CaTiO3 [Pm-3m], on the lattice of CaSnO3 by DFT-PBEsol -> mean distance to the nearest neighbour 2.178 Å, mean distance from the Ti site to its 6 nearest neighbours 2.012 Å
Ga2AlP2N [#156] by DFT-PBE -> volume 17.3 Å³/atom
CsGaOSe [#25] by DFT-PBE -> volume 26.7 Å³/atom
perovskite SrTaNO2 [#140], -1.2% biaxial strain parallel to (001) by DFT-PBEsol -> lattice constant a 5.528 Å, lattice constant c 8.249 Å, density 8.290 g/cm³, mean distance to the nearest neighbour 2.126 Å, shortest distance from Ta to its first shell of neighbours 2.003 Å, longest distance from Ta to its first shell of neighbours 2.062 Å [experimental value: unstrained SrTaNO2 (I4/mcm): a = 5.7, c = 8.078 Å (powder, X-ray diffraction)]